Simulation summary

Task: estimate the TASK result for O in C2/m (at 4.5 GPa).
Answer: calculated smallest direct gap 1.286 eV

Task: estimate the vdW-DF2 result for Ti2PBi in P63/mmc.
Answer: volume 20.5 Å³/atom

Q: What does r2SCAN+D3(BJ) give for AgGaP2Se6 in P-31c?
A: The volume is 23.4 Å³/atom.
Experiment gives AgGaP2Se6 (P-31c) a volume of 23.44 Å³/atom (diffraction).

Q: What does LDA give for MgAl2Se4 in Ima2 (Ima2 order) (remark: doubtful: it includes the strain energy of another functional's geometry)?
A: The formation energy is -0.95 eV/atom.